Within DFT-r2SCAN, LaSnSe (I4/mmm) is found to have an atomic volume of 29 Å^3/atom.

Within PET-OMAD-S (machine-learned potential), Ca3Cu3Ga6SnSi2 (C2) is found to have an atomic volume of 18 Å^3/atom.

Within DFT-r2SCAN, Zr4Pd2Bi3Sb3 (Fmm2) is found to have an atomic volume of 23 Å^3/atom.

ordered Sn0.25Si0.25Ge0.5 (Imm2) was studied in DFT-PBEsol, where its atomic volume equals 25 Å^3/atom.

PdGeSe3 (C2/m) was studied in rev-vdW-DF2, where its atomic volume equals 24 Å^3/atom.

Within DFT-PBEsol, FeCoNi5Pt (Immm) is found to have an atomic volume of 11 Å^3/atom.

Within DFT-r2SCAN, B-Ta2O5 is found to have an atomic volume of 12 Å^3/atom. Experiment gives Ta2O5 (Pmmm) a volume of 12.73 Å³/atom (diffraction).

HgSn3SbP (P21/m) was studied in DFT-PBEsol, where its atomic volume equals 26 Å^3/atom.